GaAlNAs in P3m1, substitutional Mg impurity at the Ga site (3-fold site), doped with 25% magnesium
functional: LDA
remark: doubtful
DOS within ~0.4 eV of EF: 0.167 states/eV per atom

InAlPSb(11-20) slab in R3m, film thickness 4.3 Å
functional: r²SCAN
average nearest-neighbor distance: 2.434 Å
geometric slab thickness excluding atomic radii: 2.897 Å
minimum nearest-neighbour distance: 2.314 Å

L12 VPt3
functional: r²SCAN
volume per atom: 14.8 A^3/atom
observed: volume = 14.49 Å³/atom (diffraction)

Al3Ag in Pm-3m
functional: GGA-PBE
DOS within ~0.4 eV of EF: 0.375 states/eV per atom

SnBiSbTe4 in R3m, sheet, 2 layers
functional: LDA
me*: 0.10 m_e

NbWMo2S8 in P-6m2
functional: LDA
DOS within ~0.4 eV of EF: 0.185 states/eV per atom

ordered Sn2.5Ge0.5C2 in Cm, neutral missing C atom (site 4 of 4), supercell of 30 atoms
functional: r²SCAN+rVV10
average outward relaxation of the first-neighbor shell around the defect: -0.145 Å
largest atomic shift in the host crystal: 0.213 Å

TiBrCl in P4/nmm, (100) surface, 6.9 Å film
functional: GGA-PBEsol
remark: doubtful: it includes the strain energy of another functional's geometry
γ_surf: 0.32 J/m2

ordered ScAs0.25P0.75 in Pm-3m
functional: r²SCAN
highest Γ-point phonon frequency of the simulation cell: 302.0 1/cm
ΔE_mix vs. Fm-3m ScAs and Fm-3m ScP: 8.344 meV per atom

chalcopyrite BeSnAs2(110) slab in I-42d, film thickness 11.9 Å
functional: r²SCAN
E_vac − E_CBM: 4.54 eV

MgPbO2 in P4mm
functional: HSE06@PBE
computed minimum vertical band gap: 2.661 eV

Ca2SrPBi(110) slab in P4/mmm, film thickness 6.1 Å
functional: GGA-PBE
E_vac − E_CBM: 3.27 eV

rock-salt ZnO(001) slab in Fm-3m, film thickness 10.8 Å
functional: GGA-PBE
γ_surf: 0.59 J/m2

ordered Sn0.75Si0.25(11-20) slab in R3m, 6.7 Å slab, dangling bonds saturated with H
functional: GGA-PBE
computed energy band gap: 1.00 eV

W2Mo(10-10) slab in P-3m1, film thickness 3.9 Å
functional: EAM (force field)
γ_surf: 3.02 J/m2

3C-SiC(110) slab in F-43m, 6.2 Å slab, dangling bonds saturated with H
functional: optB88-vdW
ionization potential (IP): 5.44 eV

BN, 2D sheet
functional: GGA-PBE
ionization potential (IP): 5.80 eV

Mg4PdZn(100) slab in C2/m, film thickness 20.1 Å
functional: GGA-PBE
γ_surf: 0.74 J/m2

GeBi4Te7 in P-3m1, neutral Te vacancy (site 4 of 4), 36-atom cell
functional: r²SCAN+rVV10
average outward relaxation of the first-neighbor shell around the defect: -0.134 Å
largest atomic shift in the host crystal: 0.610 Å

TiSnS4 in P-3m1, neutral S vacancy (next to 3 Ti), 24-atom cell
functional: B3LYP
remark: doubtful
computed maximum bandgap in the neighbourhood of the Fermi energy: 1.177 eV

aurostibite (AuSb2), (001) surface plane, film thickness 13.3 Å
functional: r²SCAN+rVV10
WF: 4.55 eV

BiSbSTe2(010) slab in Pm, film thickness 14.7 Å
functional: GGA-PBEsol
computed energy band gap: 0.50 eV

GaS in R3m, 2D sheet, 2-layer
functional: PBE+D3(BJ)
cleavage energy: 0.31 J/m2

MnRhP4(110) slab in P2/m, film thickness 4.8 Å
functional: PBE+rVV10L
remark: doubtful
WF: 4.84 eV